DFT-HSE06 predicts that LiBaAs [P4/nmm] has a theoretical E_g^dir of 0.828 eV.

r2SCAN+D3(BJ) predicts that ordered Al2Se1.5S1.5 [Cm, No. 8] (-0.5% strain applied along the [001] axis) has a theoretical E_g^dir of 1.989 eV.

DFT-HSE06 predicts that Ag1 As1 Cs2 [Cmcm, No. 63] (biaxial ε_∥ = +3%, (001) plane) has a theoretical E_g^dir of 1.661 eV.

DFT-r2SCAN gives Al1 Hf1 Ir1 Sr1 [F-43m, No. 216] a theoretical E_g^dir of 1.491 eV.

HLE16 gives Pb2 S1 Sn1 Te2 [P3m1, No. 156] (at a pressure of 1.5 GPa) a theoretical E_g^dir of 1.126 eV.

evGW0@r2SCAN gives ordered MgS0.5Se0.5 [R-3m, No. 166] (biaxial ε_∥ = -0.5%, (0001) plane) a theoretical E_g^dir of 4.479 eV.

HLE17 predicts that Hg1 P2 [Pna2_1, No. 33] has a theoretical E_g^dir of 1.633 eV.

DFT-PBEsol gives Ca1 N1 O1 Y1 [P4/mmm, No. 123] a theoretical E_g^dir of 0.616 eV.

SCAN predicts that ordered Ge0.2Si0.8 [R-3m, No. 166] has a theoretical E_g^dir of 1.617 eV.

DFT-r2SCAN gives Ag1 La1 O1 Se1 [P4/nmm, No. 129] (-2% strain applied along the [001] axis) a theoretical E_g^dir of 1.683 eV.

DD-r2SCANH gives As2 Mg6 N1 P1 [Fm-3m, No. 225] a theoretical E_g^dir of 1.772 eV.

evGW@r2SCAN gives Mg3HgS4 [P-43m] (at 1 GPa) a theoretical E_g^dir of 3.912 eV.

DFT-HSE06 predicts that Bi1 Br6 Cs1 Na2 [R3, No. 146] (biaxial ε_∥ = -1.2%, (0001) plane) has a theoretical E_g^dir of 4.501 eV.

BEEF-vdW predicts that Mg1 O3 Sn1 [P2_1/m, No. 11] (-0.8% strain applied along the [010] axis) has a theoretical E_g^dir of 2.312 eV.

DFT (LDA) predicts that Ag1 La1 O2 [P6_3/mmc, No. 194] has a theoretical E_g^dir of 2.923 eV.

r2SCAN+rVV10 predicts that delafossite CuAlO2 [R-3m] (+3% biaxial strain in the (10-10) plane, other dimensions held) has a theoretical E_g^dir of 2.808 eV.

PBE0 gives Ga1 In1 O8 P2 [C2, No. 5] a theoretical E_g^dir of 6.493 eV, an arithmetic mean of the Voigt and Reuss shear moduli of 17.79 GPa, a modulus of elasticity (Hill average) of 37.84 GPa, a Poisson's ratio (Hill) of 0.063, an aggregate compressional wave velocity V_P of 3.409 km s⁻¹ and a polycrystalline shear wave velocity of 2.328 km s⁻¹.

DFT (LDA) gives H6 Rb2 Si1 [Fm-3m, No. 225] (lattice fixed to that of Cs2SiH6) a theoretical E_g^dir of 2.051 eV.

DFT-HSE06 predicts that La2 Li1 Nb1 O6 [P2_1/c, No. 14] (+4.5% shear, axes [001] and [010]) has a theoretical E_g^dir of 5.159 eV, a strain energy of 5.515 meV/atom and a shear stress σ_s of 3.043 GPa.

DFT-HSE06 predicts that Mo2 S1 Se7 W2 [P3m1, No. 156] has a theoretical E_g^dir of 1.056 eV.

DFT-PBEsol predicts that h-BN-type MgO (biaxial ε_∥ = -0.75%, (11-20) plane) has a theoretical E_g^dir of 3.333 eV. Experimentally, unstrained MgO (rock-salt, Fm-3m) has a band gap of 7.8 eV (approximate).

M06-SX predicts that Cd3 Mg2 Se1 Te4 [I-4m2, No. 119] (at a pressure of 1 GPa) has a theoretical E_g^dir of 2.078 eV.

M05 gives N2 Si1 [Pa-3, No. 205] (-2% strain applied along the [111] axis) a theoretical E_g^dir of 7.920 eV.

evGW0@PBEsol predicts that Rh2O3(II)-type In2O3 (+0.75% strain applied along the [010] axis) has a theoretical E_g^dir of 1.877 eV. Measurements on In2O3 (Ia-3) find an optical gap of 3.75 eV (undoped).

DFT-r2SCAN predicts that Ba3Sr3P3ICl2 [Cm] (-1.2% biaxial strain in the (001) plane) has a theoretical E_g^dir of 1.650 eV.

DFT-HSE06 predicts that Al1 Ga2 In2 Sb5 [Imm2, No. 44] has a theoretical E_g^dir of 0.738 eV and a harmonic mean of the directional hole effective masses of 0.100 m_e.

PBE0-1/3 gives Al3 N4 Y1 [R3m, No. 160] a theoretical E_g^dir of 5.313 eV.

DFT-r2SCAN gives Ba2 O7 V2 [C2/m, No. 12] a theoretical E_g^dir of 3.799 eV. When Ba2 O7 V2 (P-1) is measured, the band gap is 3.09 eV (powder, UV-visible absorption edge).

DFT (LDA) gives ordered In0.5Ga0.5Te [P3m1, No. 156] (remark: doubtful: the gap is so narrow that the bands may be crossed or inverted) a theoretical E_g^dir of 0.070 eV.

DD-r2SCANH gives Au2 S1 [Pn-3m, No. 224] (-0.8% strain applied along the [111] axis) a theoretical E_g^dir of 3.245 eV.

HSE06+D3 gives Au2 Br6 Sn1 [R-3, No. 148] (at a pressure of 4 GPa) a theoretical E_g^dir of 1.442 eV.

DFT-HSE06 gives Li3 P1 Se4 [Pmn2_1, No. 31] a theoretical E_g^dir of 3.016 eV.